Simulation summary

[GGA-PBE] CaMn2As2 (P-3m1), +2% biaxial strain in the (0001) plane: net spin moment = 0.00 Bohr magnetons per atom
[GGA-PBEsol] BaSr2Ru3O9 (P4/mmm), under biaxial strain of +1% in the (100) plane: cell volume per atom = 12.3 Å³ per atom
[LDA] CdCuO2 (R3m): average DOS within approximately ±0.2 eV of the Fermi level = 0.721 states/eV per atom, Fermi velocity averaged over the Fermi surface = 2.155 10⁵ m/s, maximum atom-resolved spin moment = 0.000 Bohr magnetons
[PBE+D3(BJ)] ScSbSeTe2 (R3m), -3% biaxial strain in (0001), no Poisson relaxation: mean distance to the closest neighbouring atom = 2.821 Å, minimum first-shell coordination distance d_min of Se = 2.735 Å, longest Se bond length in the first coordination shell = 3.085 Å
[EAM (force field)] CuTaCo2 (P4/mmm) (remark: doubtful: it relaxed to a cell whose proportions differ from the given one's by over 8%): cell volume per atom = 12.8 Å³ per atom
[r²SCAN] elpasolite Cs2NaLaCl6 (Fm-3m) (remark: doubtful): hole effective mass (harmonic mean over directions) = 2.088 m_0
[GGA-PBEsol] HfCo5NiGe6 (Cmm2): unit cell dimension a = 5.004 Å, length of lattice vector b = 8.606 Å, cell parameter along the c axis = 7.704 Å, density = 9.687 g cm⁻³, mean distance to the closest neighbouring atom = 2.425 Å, minimum first-shell coordination distance d_min of Ge = 2.388 Å
[PET-OMAD-S (machine-learned potential)] tetragonal YC2 (I4/mmm): cell volume per atom = 13.5 Å³ per atom; vs measured: volume = 13.95 Å³/atom (diffraction)
[r²SCAN] ZrSiC2 (R3m), uniaxial ε_[0001] = +2.25%, ε_⊥ = 0: energy relative to the unstrained structure = 7.565 meV per atom, stress along the uniaxial loading direction (positive for tension) = 7.887 GPa
[GGA-PBEsol] HfGeTiSiO8 (I-4m2), 10 GPa: computed lowest direct bandgap = 1.523 eV
[GFN1-xTB (tight binding)] 3R-WS2 (R3m), at 1.5 GPa: lowest q = 0 optical phonon frequency ν_opt (minus sign if imaginary) = 313.1 cm-1
[PBE+SOC] TaW6Mo (P2/m): average DOS within approximately ±0.2 eV of the Fermi level = 0.433 states/eV per atom
[LDA] CoAuAl3 (P3m1): formation energy from the elements = -0.54 eV atom⁻¹
[GGA-PBEsol] Sr2TiFeO6 (P4/mmm): unit cell dimension a = 3.860 Å, cell parameter along the c axis = 7.587 Å, density = 5.506 g cm⁻³, mean distance to the closest neighbouring atom = 2.052 Å
[GGA-PBEsol] alpha-PbF2 (Pnma): cell volume per atom = 15.7 Å³ per atom; vs measured: volume = 16.01 Å³/atom (diffraction)
[RPBE] c-BN: hole effective mass (harmonic mean over directions) = 0.521 m_0